First-principles data

formula  symmetry  case  theory  remark  result  observed
Pd₂HgAg  C2/m, #12  -  PBE  -  minimum first-shell distance around Ag 2.849 Å; longest Ag–neighbour distance in the first coordination sphere 2.986 Å  -
bcc Na  -  -  rSCAN  -  electronic DOS in a window of about ±0.2 eV centered on the Fermi energy 0.450 states/eV per atom; average v_F 11.08 10⁵ m/s  -
HfNiGe  F4̄3m, #216  biaxially strained by -2% in the (001) plane  PBE  -  strain-induced change in total energy 12.17 meV per atom; mean in-plane stress σ_∥ (positive = tensile) -5.836 GPa  -
Ge2CSe6  C222  at 3 GPa  r2SCAN+D3(BJ)-ATM  -  calculated direct band gap 0.220 eV  -
VRuSi  P6̄2m, #189  -  r2SCAN+rVV10  -  electronic DOS in a window of about ±0.2 eV centered on the Fermi energy 0.807 states/eV per atom; electron spin polarization in an energy window around E_F 34.79 %; maximum spin magnetic moment on a single atom 1.095 Bohr magnetons  -
Na2HgO2  I4/mmm  +2.4% shear strain between [100] and [001]  PBE  -  strain-induced change in total energy 0.384 meV per atom; shear stress τ 0.313 GPa  -
Co2Si5  P4/mmm  -  PBE  -  heat of formation -0.23 eV/atom  -
Ir2PtNi  P3m1  -  PBEsol  -  heat of formation 0.07 eV/atom  -
ordered Y₃Sc₀.₅Al₀.₅N₄  C2/m, #12  -  r2SCAN  -  hole eff. mass (directional harmonic avg.) 0.402 m0  -
Cd₃MgZn₂O₆  P31m, #157  -  r2SCAN+rVV10  -  heat of formation -1.58 eV/atom  -
ordered Ga₀.₅Al₁.₅O₃  R3, #146  biaxially strained by +2.4% in the (0001) plane  PBE  -  volume 9.4 Å^3/atom  -
MoO3  -  sheet, +0.5% biaxial strain in its plane  PBEsol  -  mean nearest-neighbour distance 1.762 Å; thickness between the outermost atoms 6.237 Å; minimum first-shell distance around Mo 1.673 Å  -
ordered Sn₀.₅Si₀.₅O₂  R3̄m, #166  -  HSE06@PBE  -  calculated bandgap energy 3.51 eV  -
IrNiGeSi  Pmc2₁, #26  +3.6% [001] uniaxial strain, lateral dimensions fixed  LDA  doubtful  strain-induced change in total energy 18.41 meV per atom  -
HfMoCo₂Si₂  Pmc2₁, #26  -  TPSS  -  electronic DOS in a window of about ±0.4 eV centered on the Fermi energy 0.565 states/eV per atom  -
GeSb₂Se₄  I4̄m2, #119  -  LDA  -  volume 24.8 Å^3/atom  -
MoGeSi  I4mm, #107  biaxially strained by +2.4% in the (001) plane  PBEsol  -  strain perpendicular to the (001) plane -0.902 %  -
cubic SrTiO3  Pm-3m  -1.5% biaxial strain in the (001) plane  rigid-ion Morse (force field)  -  strain-induced change in total energy 4.572 meV per atom; mean in-plane stress σ_∥ (positive = tensile) -4.146 GPa  -
LiBS2  I-42d  -  PET-OMat-S+D3(BJ) (machine-learned potential)  -  bulk modulus 75 GPa  -
AlBNP  P3m1  -1% biaxial strain in the (0001) plane  PBE  -  lowest zone-center optical phonon frequency (negative if imaginary) 185.4 cm^-1; mean electronic dielectric constant ε_∞ 7.370; n_avg (long-wavelength limit, mean over directions) 2.715  -
CuAl2-type Ta₂Ni  I4/mcm, #140  -  PET-OMat-S (machine-learned potential)  -  heat of formation -0.24 eV/atom  -
C11b NbSi₂  -  -  PBE  -  unit-cell parameter a 3.283 Å; c-axis lattice parameter 8.258 Å; calculated density 5.561 g cm⁻³; mean nearest-neighbour distance 2.692 Å  NbSi2 (CrSi2 type, P6222): density 5.65 g/cm³ (from lattice parameters)
ordered Sc₀.₇₅In₀.₂₅N  C2/m, #12  under an applied pressure of 1.5 GPa  PBE  -  ε_s 48.0  -
LaB₂C₂  P4/mbm, #127  -  vdW-DF-cx  -  electronic DOS in a window of about ±0.2 eV centered on the Fermi energy 0.198 states/eV per atom  -
Cs₄PbCTe  R3m, #160  -  WC  -  heat of formation -0.07 eV/atom  -
NiCu₄  R3̄m, #166  uniaxial strain ε = +2.4% along [0001]  PBEsol  -  electronic DOS in a window of about ±0.2 eV centered on the Fermi energy 0.475 states/eV per atom; strain-induced change in total energy 4.370 meV per atom  -
NaLi7O4  Cm  -0.5% biaxial strain in the (010) plane  PBE  -  calculated bandgap energy 4.47 eV  -
ordered Ba₀.₅Sr₀.₅TiO₃  Imm2, #44  -  HSE06  -  calculated direct band gap 3.473 eV  Ba0.5Sr0.5TiO3 (alloy, Pm-3m): smallest direct gap 3.96 eV (film, optical transmittance)
B1 MgO  -  -  LDA  -  mean electronic dielectric constant ε_∞ 3.212; n_avg (long-wavelength limit, mean over directions) 1.792; refractive index difference n_e − n_o 0.000  electronic permittivity 2.95 (square of refractive index), refractive index 1.736 (visible spectrum)
MnBi₂Te₄  -  2D sheet, strained +2% along both in-plane axes  PBEsol  -  maximum spin magnetic moment on a single atom 4.373 Bohr magnetons  -
TiTaC₂  P6₃mc, #186  -  PBEsol  -  volume 12.0 Å^3/atom  -
Mo4Se5S3  Cm  +0.5% uniaxial strain along [010]  LDA  doubtful  electron band mass 0.66 m0  -